First-principles data

- cubic perovskite caesium magnesium fluoride: GW (G₀W₀@PBE) calculated band-gap energy 10.22 eV
- GeBi2Se2Te2, two-dimensional crystal: GGA-PBEsol calculated E_g^dir 0.888 eV
- PbEuTe2 [R-3m, No. 166], +0.8% uniaxial strain along [0001]: PET-OMat-S (machine-learned potential) volume per atom 35.9 Å3/atom
- NbTaCN [Pmm2, No. 25], +2% uniaxial strain along [010]: GGA-PBE electronic DOS in a window of about ±0.2 eV centered on the Fermi energy 0.547 states/eV per atom, total energy per atom referenced to zero strain 10.08 meV/atom, applied uniaxial stress (σ > 0 for tension) 14.26 GPa
- ordered Hf0.5Ti0.5SiC2 [P3m1, No. 156], +3% biaxial strain in the (0001) plane, other dimensions held: GW (G₀W₀@PBE) calculated E_g^dir 1.648 eV
- K2BiAsSnS6 [P3, No. 143], +3% biaxial strain in the (0001) plane: r²SCAN volume per atom 28.4 Å3/atom
- MgZnO2 [C2/m]: PBE+D3(BJ) volume per atom 12.7 Å3/atom
- GaMnTe2I [P2/m, No. 10]: GGA-PBE calculated band-gap energy 0.00 eV
- InSe, sheet: DFT-LDA enthalpy of formation -0.45 eV/atom
- FeLaSrO4 [Cmcm, No. 63]: PW91 magnetic moment 0.53 μ_B/atom
- FeGeSi [Ima2], spins ferromagnetic: GGA-PBEsol enthalpy of formation -0.26 eV/atom
- ordered Hf0.5Zr0.5S0.5Se1.5 [P3m1, No. 156], -0.75% biaxial strain in the (0001) plane: PBE+D3(BJ) total energy per atom referenced to zero strain 1.275 meV/atom, average in-plane stress (σ_xx + σ_yy)/2 (tensile > 0) -1.112 GPa
- c-zirconium(IV) oxide: DFT-LDA volume per atom 10.5 Å3/atom; vs expt.: volume 10.99 Å³/atom (diffraction)
- zircon-type hafnium(IV) silicate, +3.6% uniaxial strain along [100]: LAK calculated E_g^dir 6.008 eV
- WTa7 [P2/m]: GGA-PBEsol calculated density 17.32 g cm⁻³, nearest-neighbor distance averaged over all atoms 2.798 Å, a-axis lattice constant 2.826 Å, lattice constant b 9.235 Å, c-axis length 5.407 Å, lattice parameter β (conventional cell) 99.88 deg
- defect chalcopyrite cadmium indium telluride: GGA-PBEsol (remark: without LO-TO splitting) ω_max(Γ) 174 cm-1; vs expt.: CdIn2Te4 (I-42m): highest zone-centre phonon 169 cm⁻¹ (infrared reflectivity)
- rock-salt scandium monoantimonide [Fm-3m, No. 225]: SevenNet-0 (machine-learned potential) Hill shear modulus 13.06 GPa, modulus of elasticity (Hill average) 36.23 GPa, second-order elastic constant C11 99.99 GPa, second-order elastic constant C12 29.75 GPa, second-order elastic constant C44 5.75 GPa, Poisson's ratio from the Hill-averaged bulk and shear moduli 0.386
- CoMn15 [Pm-3m, No. 221]: GGA-PBEsol calculated band-gap energy 0.00 eV
- Sc2InGaO6 [P-6m2]: GGA-PBEsol calculated band-gap energy 2.33 eV
- ordered Ge0.75Si0.25O2 [C2/m, No. 12], -1% uniaxial strain along [001]: GGA-PBE effective mass of electrons 0.27 m_0
- ordered Hf0.5Ti0.5O2 [P4/nbm, No. 125], -2.4% biaxial strain in the (001) plane: GGA-PBEsol effective mass of electrons 1.53 m_0
- Al3Co [Pm-3m, No. 221], -1.2% uniaxial strain along [111]: DFT-LDA volume per atom 12.8 Å3/atom
- scandium orthotantalate (ScTaO4) [P-4m2, No. 115]: DFT-LDA (remark: doubtful) effective mass of electrons 0.61 m_0
- AgNa [Fd-3m, No. 227], on the lattice of NaIn: PW91 electronic DOS in a window of about ±0.2 eV centered on the Fermi energy 0.337 states/eV per atom, Fermi-surface average of v_F 8.370 10⁵ m/s